DFT results

* HfZrS<sub>2</sub>Se<sub>2</sub> [Cm], +0.75% strain applied along the [001] axis: r²SCAN computed band gap E<sub>g</sub> 0.8 eV
* HfTiB<sub>2</sub> [Pmc2<sub>1</sub>], +2% strain applied along the [100] axis: revPBE computed band gap E<sub>g</sub> 0.0 eV
* Sn<sub>4</sub>S<sub>5</sub>Se<sub>3</sub> [Cm], 54% unlike-species pairs, Cm ordering: DFT-LDA computed band gap E<sub>g</sub> 0.6 eV; vs experimental value: SnS1.25Se0.75 (alloy, P-3m1): optical gap = 1.71 eV (300 K, piezoreflectance)
* tetragonal BaTiO<sub>3</sub>, +1.6% biaxial (110) strain at constant perpendicular cell length: GGA-PBE computed band gap E<sub>g</sub> 1.8 eV; vs experimental value: unstrained BaTiO3 (P4mm): band gap = 3.2 eV
* RuCo<sub>2</sub>NiSi<sub>8</sub> [C2/m]: r²SCAN computed band gap E<sub>g</sub> 0.0 eV
* Pb<sub>2</sub>AsVO<sub>6</sub> [P4/mmm]: GGA-PBEsol computed band gap E<sub>g</sub> 0.0 eV
* ScAgGe [P-62m]: DFT-LDA computed band gap E<sub>g</sub> 0.0 eV
* GeTiO<sub>3</sub> [R-3], -3% biaxial (0001) strain at constant perpendicular cell length: GGA-PBEsol computed band gap E<sub>g</sub> 0.9 eV
* TaNbO5 [Immm], at 4.5 GPa: AM05 computed band gap E<sub>g</sub> 1.7 eV
* La2S2Te [I4/mmm], at 2 GPa: HSE06@PBE computed band gap E<sub>g</sub> 1.9 eV
* WMoS<sub>6</sub> [Amm2]: GFN1-xTB (tight binding) (remark: doubtful: it relaxed to a cell whose proportions differ from the given one's by over 8%) computed band gap E<sub>g</sub> 0.0 eV
* Ba2CaWO6 [I4/m], +2.4% biaxial strain in the (110) plane, other dimensions held: GLLB-SC computed band gap E<sub>g</sub> 5.2 eV; vs experimental value: unstrained Ba2CaWO6 (I4/m): band gap = 3.6 eV (powder, diffuse reflectance)
* Li<sub>2</sub>CdSiTe<sub>4</sub> [I-4]: HSE06@PBE computed band gap E<sub>g</sub> 2.3 eV
* Y<sub>2</sub>ScInN<sub>4</sub> [I-4m2]: PBE0 computed band gap E<sub>g</sub> 2.5 eV
* Cs<sub>2</sub>Ni<sub>2</sub>Cl<sub>3</sub>I<sub>3</sub> [Cm]: HSE computed band gap E<sub>g</sub> 2.8 eV
* GeSSe, 2D form, in the SnSSe lattice: r²SCAN computed band gap E<sub>g</sub> 0.8 eV
* Mg<sub>3</sub>F<sub>2</sub>Br<sub>4</sub> [I4/mmm], +2.4% isotropic strain within the (001) plane: GGA-PBEsol computed band gap E<sub>g</sub> 3.2 eV
* Mg3SeTe2 [P3m1]: HSE computed band gap E<sub>g</sub> 2.7 eV
* Ge<sub>2</sub>SSe<sub>3</sub> [C2], -1.6% strain applied along the [001] axis: HSE06@PBE computed band gap E<sub>g</sub> 2.6 eV
* CeNiSn [P6<sub>3</sub>/mmc], pressure: 1 GPa: r²SCAN (remark: doubtful: the gap is so narrow that the bands may be crossed or inverted) computed band gap E<sub>g</sub> 0.1 eV
* PdNiGeSi [P2<sub>1</sub>/m], +1.5% isotropic strain within the (001) plane: vdW-DF-cx computed band gap E<sub>g</sub> 0.0 eV
* In<sub>2</sub>GaYN<sub>4</sub> [Pm], -1% strain applied along the [001] axis: TASK computed band gap E<sub>g</sub> 1.5 eV
* TiO<sub>2</sub> [P4<sub>2</sub>/mnm], in the SnO<sub>2</sub> lattice: GGA-PBEsol computed band gap E<sub>g</sub> 1.5 eV; vs experimental value: unstrained TiO2 (rutile, P42/mnm): band gap = 3.05 eV (crystalline)
* LaTaO<sub>4</sub> [P-4m2]: HSE computed band gap E<sub>g</sub> 3.5 eV
* L12 Pt3Sn [Pm-3m]: PW91 computed band gap E<sub>g</sub> 0.0 eV
* NaBa<sub>2</sub>LaTi<sub>4</sub>O<sub>12</sub> [P4/mmm]: revPBE computed band gap E<sub>g</sub> 1.8 eV
* SiC [C2/m]: GGA-PBEsol (remark: doubtful: the gap is so narrow that the bands may be crossed or inverted) computed band gap E<sub>g</sub> 0.1 eV; vs experimental value: SiC (6H, P63mc): band gap = 2.86 eV (300 K)
* Cd<sub>2</sub>InSbO<sub>2</sub> [I4/mmm], pressure: 7.5 GPa: WC computed band gap E<sub>g</sub> 0.0 eV
* 1T-TiTe<sub>2</sub>, +1.2% strain applied along the [1-100] axis: revPBE computed band gap E<sub>g</sub> 0.0 eV; vs experimental value: unstrained TiTe2 (P-3m1): band gap = 0 eV (metallic, no gap)
* HfNiGe [F-43m]: r²SCAN computed band gap E<sub>g</sub> 0.7 eV
* Ga<sub>2</sub>TeSe [P-3m1]: HSE06@PBE computed band gap E<sub>g</sub> 1.0 eV; vs experimental value: GaTe0.5Se0.5 (alloy, monoclinic, C2/m): band gap = 1.8 eV (nanostructure, photoluminescence)
* Rb2PbGeO4 [C2], on the lattice of Cs2PbGeO4: PBE0@PBE computed band gap E<sub>g</sub> 4.5 eV